First-principles data

r2SCAN meta-GGA run on Hf2Zr2O (P-3m1) (remark: doubtful) finished: c-axis Drude plasma frequency = 2.346 eV, product of resistivity and electron mean free path along the c direction = 30.91 10⁻¹⁶ Ω m²
v2-sregTM run on Zr3C2 (R3m, #160) finished: calculated E_gap = 0.00 eV
DFT (PBEsol) run on fluorite ThO2, [111] axis strained uniaxially by -2.25% finished: calculated E_gap = 4.41 eV [expt.: unstrained ThO2 (fluorite, Fm-3m): band gap = 6.0 eV]
DFT (PBEsol) run on Co2PdPt5 (I4/mmm), +2.4% uniaxial strain along [001] finished: N(E) within ~0.2 eV of EF = 1.396 states/eV per atom, spin polarization near EF = -47.56 %, largest on-site spin moment = 1.962 μ_B, tension-positive uniaxial stress = 5.223 GPa
MACE-MPA-0 (machine-learned potential) run on Pd2P4S5O7 (P1) (remark: doubtful: the cell and its end members may not have kept one structure) finished: mixing enthalpy with respect to Pmna PdP2O6 and Pmna PdP2S6 = 11.49 meV/atom
DD-RSH-CAM+SOC run on InAlGa2Se6 (Cm, #8) finished: calculated E_gap = 1.53 eV
MS0 run on HfRuC (P-62m, #189) finished: formation enthalpy = -0.27 eV atom⁻¹
AM05 run on VPdS2 (R-3m, #166) finished: mean atomic volume = 15.1 A^3/atom
r2SCAN meta-GGA run on Cs2Rb2K3NaS4 (Fmm2) finished: mean atomic volume = 33.7 A^3/atom
r2SCAN meta-GGA run on B3As2Sb (Imm2, #44), (010) plane strained biaxially by +2.4%, remaining dimensions unchanged finished: mean nearest-neighbour (NN) spacing = 2.124 Å, smallest first-neighbour distance of boron = 2.092 Å, first-shell B bond distance (max.) = 2.295 Å
vdW-DF3-opt1 run on Sn5GeSi3C3 (Cm, #8) finished: calculated E_gap = 0.00 eV
DFT (PBEsol) run on Ba2Rh4Ga2AsP (Amm2, #38) finished: formation enthalpy = -0.84 eV atom⁻¹